G₀W₀@r2SCAN gives BaAcGaO4 [I4mm, no. 107] a min. Eg^dir (G0W0, r2SCAN start) of 5.08 eV and an energy difference between the lowest direct and fundamental quasiparticle gaps (G₀W₀, r²SCAN starting point) of 0.22 eV. Our DFT code (PBEsol) gives HfO2: monoclinic HfO2 with 2 Al and 2 H added, and 2 Hf and 1 O removed, in charge state +2, structure eabda3 an E_rel (start = 0) of -0.53 eV. r2SCAN meta-GGA predicts that thorium tungstate [I4/m, no. 87] has a density of 5.67 g/cm³, an energy above the convex hull of competing phases of 17 meV/atom and an E_coh of 6.84 eV atom⁻¹. r2SCAN meta-GGA gives BaIr2B2H(001) surface [P4/mmm, no. 123] (terminated at a different atomic plane) a surface energy γ of 0.77 J m-2. r2SCAN meta-GGA predicts that yttrium fluorosulfide [R-3m, no. 166] has a calculated band gap of 2.89 eV. GGA-PBE gives the HO-Si(NH)-O-Si-CH3 dimer structure (ε = +1.5%) an energy cost of strain and steric crowding of 0.66 eV per dimer and an ionization energy of 3.87 eV. r2SCAN meta-GGA gives Ti2BCl2 [R-3m, no. 166] a formation energy from the elements of -1.45 eV atom⁻¹. a hybrid's calculation of manganese's light (HSE06 ΔSCF on r2SCAN+U's structure, scaled to measurement) predicts that GaZrTaO6 [P42nm] (ion: Mn4+) has an E(²E) of Mn⁴⁺ of 1.88 eV. PET-MAD gives Sc2Rh3Ir(10-10) surface [P63/mmc, no. 194] a ΔE_ads of undissociated CH4 (relaxed and computed with an ML potential) of -0.35 eV and a dissociative adsorption energy of CH4 with fragments on neighboring sites, relaxed and evaluated with a machine-learned potential of -0.97 eV. r2SCAN+rVV10 gives Zn5TeSe4 [R3m, no. 160] a cell volume per atom of 23.5 Å³ per atom. r2SCAN+rVV10 gives tetragonal silver iodide [P4/nmm, no. 129] a density of 6.27 g/cm³, an energy above the convex hull of competing phases of -94 meV/atom and an E_coh of 2.58 eV atom⁻¹. Experimentally, AgI (iodyrite, P63mc) has a density of 5.68 g/cm³. Experimentally, AgI (phase not stated) has a cohesive energy of 109 kcal/mol, or 2.36 eV per atom (four-coordinate structure). r2SCAN meta-GGA predicts that Y2Ni2O7 [Fd-3m, no. 227] has a magnetization M of 0.00 Bohr magnetons per atom. Our DFT code (r2SCAN) predicts that 10^17.5 cm⁻³ Cd-doped GaAs from growth at 475 °C and anion share 0.4 (remark: an upper limit) has a log10(compensating charge concentration [cm^-3]) of 12. r2SCAN meta-GGA gives NaBaAl4O6N [P63mc, no. 186] a magnetization M of 0.00 Bohr magnetons per atom. vdW-DF-cx gives La2GeI2 [P-3m1, no. 164] a formation energy from the elements of -1.28 eV atom⁻¹. r2SCAN meta-GGA predicts that LuMg2 [P4/nmm, no. 129] has a cell volume per atom of 24.8 Å³ per atom. GGA-PBE gives the ZrN/HfO2/SiO2 structure (t_HfO2 = 2.3 nm, t_SiO2 = 0.7 nm) whose cap, oxygen, contact and second planes respectively contain 2 Al, 3 vacant site(s), 4 vacant site(s) and 1 O an ideal work of separation of 6.45 J m-2. B3LYP-D3(BJ) saddle energies with OrbMol vibrations in transition-state theory and a hole-coating simulation gives DMAS (dimethylaminosilane) at 200 °C a log10 of the precursor exposure needed to coat the hole, in Pa·s of 4.37. r2SCAN meta-GGA predicts that Ba2ScRh3 [R-3m, no. 166] has a magnetization M of 0.00 Bohr magnetons per atom. GGA-PBE predicts that KZrRh5As2 [P4/mmm, no. 123] has a formation energy from the elements of -0.54 eV atom⁻¹. r2SCAN+rVV10 predicts that AcIr3B [Pm-3m] has a density of 16.58 g/cm³, an E_coh of 6.95 eV atom⁻¹ and a density of states at the Fermi level of 0.57 per eV per atom. r2SCAN meta-GGA gives I-copper tungsten sulfide a formation energy from the elements of -0.55 eV atom⁻¹. r2SCAN+D4 gives MoO2Cl2 [P21] a cell volume per atom of 22.0 Å³ per atom. r2SCAN+U predicts that FeAsO4 [C2221] has a maximum magnetic moment on an individual atom of 3.84 μ_B, a net magnetization of 0.00 T and an energy of the lowest non-ferromagnetic order relative to the ferromagnetic state of -16 meV per magnetic atom. As measured, FeAsO4 (P21/c) has an ordered moment of 4.01 μB (for Fe, 4.2 K, time-of-flight neutron powder diffraction). an estimate of the light of Eu²⁺ (r2SCAN+U ΔSCF and a learned potential's force constants for a structure that it relaxed and DFT didn't) gives NaBa4B3N6 [Im-3m, no. 229] an estimated Stokes shift of the Eu²⁺ emission of 0.42 eV and a predicted full width at half maximum of Eu²⁺ emission at 300 K of 267 meV. r2SCAN+rVV10, against HSE06's band edges predicts that the H interstitial in CsErSiS4 [P212121, no. 19] (remark: 4f levels left out) has a depth of the defect's deepest level from the nearer band edge of 1.52 eV, an EC − ED of 1.52 eV and an acceptor ionisation energy (EA − EV) of 2.45 eV. GGA-PBEsol predicts that the (AlN)_3(GaN)_1(AlN)_2(GaN)_1(AlN)_1 stack between GaN and Ti (ε = −2.4%, In in channel layer 2) (remark: planes in order from the GaN) has a 2DEG density of 14.8 10¹²/cm², an average barrier height of 1.37 eV, a smallest buckling of any nitride plane of 0.60 Å and a depth of the 2DEG of 3.66 Å. GGA-PBE gives Th3In [Pm-3m, no. 221] a magnetization M of 0.00 Bohr magnetons per atom. VASP (PBE, initial state) gives the H3CO–Si–Si(O)–PH2 dimer structure (applied strain: +1%) a Si 2p core-level shift of the left atom of 0.35 eV. HSE06+D3 gives titanium dichloride [R-3m, no. 166] a cell volume per atom of 19.0 Å³ per atom. r2SCAN meta-GGA gives cadmium pyroarsenate [Fd-3m, no. 227] a formation energy from the elements of -1.31 eV atom⁻¹. r2SCAN meta-GGA predicts that BaLa2Se4 [I-42d] has a cell volume per atom of 28.8 Å³ per atom.